AsCu2S4Zn (space group I-42m, No. 121)
functional: DFT (PBEsol)
remark: without LO-TO splitting
highest phonon wavenumber at q = 0 (without LO–TO splitting): 314 1/cm

GaNbO4 (space group I-4, No. 82), +2% uniaxial strain along [110]
functional: DFT (r2SCAN)
remark: without LO-TO splitting
highest phonon wavenumber at q = 0 (without LO–TO splitting): 1027 1/cm

CaAlF6 (space group Fm-3m), +1.5% uniaxial strain along [111]
functional: DFT (PBEsol)
remark: without LO-TO splitting
highest phonon wavenumber at q = 0 (without LO–TO splitting): 581 1/cm

Br2Cl4Cs2Pb (space group I4/mmm, No. 139)
functional: DFT (PBEsol)
remark: without LO-TO splitting
highest phonon wavenumber at q = 0 (without LO–TO splitting): 243 1/cm

CdSn4Te5 (space group I4, No. 79)
functional: DFT (r2SCAN)
remark: without LO-TO splitting
highest phonon wavenumber at q = 0 (without LO–TO splitting): 106 1/cm

Ag2CuPt3 (space group P-3m1, No. 164), -1% uniaxial strain along [11-20]
functional: DFT (r2SCAN)
remark: without LO-TO splitting
highest phonon wavenumber at q = 0 (without LO–TO splitting): 236 1/cm

Cu2NS8Sb (space group C2, No. 5)
functional: HSE06+D3(BJ)
remark: without LO-TO splitting
highest phonon wavenumber at q = 0 (without LO–TO splitting): 761 1/cm

Ca2IrLaSr (space group P4/mmm, No. 123)
functional: DFT (PBEsol)
remark: without LO-TO splitting
highest phonon wavenumber at q = 0 (without LO–TO splitting): 210 1/cm

Ta2Nb7 (space group C2/m), +2% biaxial strain in the (100) plane, other dimensions held
functional: PET-MAD-S 1.6 (machine-learned potential)
remark: without LO-TO splitting
highest phonon wavenumber at q = 0 (without LO–TO splitting): 167 1/cm

HgPb2I4 (space group C2/m)
functional: DFT (PBEsol)
remark: without LO-TO splitting
highest phonon wavenumber at q = 0 (without LO–TO splitting): 115 1/cm

InN6Sc4Y (space group P3m1, No. 156)
functional: DFT (r2SCAN)
remark: without LO-TO splitting
highest phonon wavenumber at q = 0 (without LO–TO splitting): 642 1/cm

Ca2CdZnSe4 (space group R3m)
functional: PET-MAD-S 1.6 (machine-learned potential)
remark: without LO-TO splitting
highest phonon wavenumber at q = 0 (without LO–TO splitting): 270 1/cm

MgCdZn3Se5 (space group R3m), on the lattice of MgCdZn3S5
functional: DFT (r2SCAN)
remark: without LO-TO splitting
highest phonon wavenumber at q = 0 (without LO–TO splitting): 392 1/cm

MgCrO2 (space group P4/mmm)
functional: MACE-MPA-0 (machine-learned potential)
remark: not the ground state; without LO-TO splitting
highest phonon wavenumber at q = 0 (without LO–TO splitting): 499 1/cm

Rh2ZnAl (space group P4/mmm)
functional: DFT (r2SCAN)
remark: without LO-TO splitting
highest phonon wavenumber at q = 0 (without LO–TO splitting): 350 1/cm

4H-SnS2 (space group P63mc), +2% biaxial strain in the (0001) plane
functional: r2SCAN+D3(BJ)
remark: without LO-TO splitting
highest phonon wavenumber at q = 0 (without LO–TO splitting): 349 1/cm
experiment: unstrained SnS2 (P-3m1): highest zone-centre phonon = 339 cm⁻¹ (single crystal, room-temperature far-infrared reflectivity)

fluorite-type AuIn2, +0.8% uniaxial strain along [111]
functional: hybrid DFT (HSE06)
remark: without LO-TO splitting
highest phonon wavenumber at q = 0 (without LO–TO splitting): 118 1/cm

AcClS (space group F-43m, No. 216)
functional: BEEF-vdW
remark: without LO-TO splitting
highest phonon wavenumber at q = 0 (without LO–TO splitting): 214 1/cm

AsCaPSi (space group I212121, No. 24)
functional: DFT (PBEsol)
remark: without LO-TO splitting
highest phonon wavenumber at q = 0 (without LO–TO splitting): 493 1/cm

Al2GaNP2 (space group P3m1, No. 156), -0.5% biaxial strain in the (0001) plane
functional: DFT (r2SCAN)
remark: without LO-TO splitting
highest phonon wavenumber at q = 0 (without LO–TO splitting): 599 1/cm

MoNTa (space group P4/nmm, No. 129)
functional: PET-OMAD-S (machine-learned potential)
remark: without LO-TO splitting
highest phonon wavenumber at q = 0 (without LO–TO splitting): 616 1/cm

LaBiAl2O6 (space group Imm2), +3% uniaxial strain along [100]
functional: DFT (PBEsol)
remark: without LO-TO splitting
highest phonon wavenumber at q = 0 (without LO–TO splitting): 717 1/cm

Al2SeSi (space group I-42d, No. 122)
functional: PET-OMAD-S (machine-learned potential)
remark: without LO-TO splitting
highest phonon wavenumber at q = 0 (without LO–TO splitting): 477 1/cm

AgO3Se (space group P21/m, No. 11)
functional: DFT (PBEsol)
remark: without LO-TO splitting
highest phonon wavenumber at q = 0 (without LO–TO splitting): 767 1/cm

anti-CdI2-type OTi2, +2% uniaxial strain along [1-100]
functional: DFT (PBEsol)
remark: without LO-TO splitting
highest phonon wavenumber at q = 0 (without LO–TO splitting): 500 1/cm

PbCl4 (space group C2/c), at 3 GPa
functional: LDA+SOC
remark: without LO-TO splitting
highest phonon wavenumber at q = 0 (without LO–TO splitting): 342 1/cm

ZrRh3 (space group Pm-3m), on the lattice of TiRh3
functional: DFT (PBEsol)
remark: without LO-TO splitting
highest phonon wavenumber at q = 0 (without LO–TO splitting): 264 1/cm

ClO2Rb (space group Cmcm, No. 63), +3.6% shear strain between [001] and [100]
functional: DFT (r2SCAN)
remark: without LO-TO splitting
highest phonon wavenumber at q = 0 (without LO–TO splitting): 829 1/cm

TeZn (space group P6422, No. 181)
functional: DFT (LDA)
remark: without LO-TO splitting
highest phonon wavenumber at q = 0 (without LO–TO splitting): 209 1/cm
experiment: TeZn (zinc blende, F-43m): highest zone-centre phonon = 177 cm⁻¹ (single crystal, 300 K, off-resonance Raman)

OZn (space group P42/mmc, No. 131)
functional: LDA+U
remark: without LO-TO splitting
highest phonon wavenumber at q = 0 (without LO–TO splitting): 645 1/cm
experiment: OZn (P63mc): highest zone-centre phonon = 551.7 cm⁻¹ (single crystal, 10 K, inelastic neutron scattering)

Ge2Hf2NbTa (space group Immm, No. 71), +1.5% shear strain between [001] and [010]
functional: PET-OMAD-S (machine-learned potential)
remark: without LO-TO splitting
highest phonon wavenumber at q = 0 (without LO–TO splitting): 261 1/cm

Au3AgZn4 (space group R-3m), at 5 GPa
functional: DFT (PBEsol)
remark: without LO-TO splitting
highest phonon wavenumber at q = 0 (without LO–TO splitting): 177 1/cm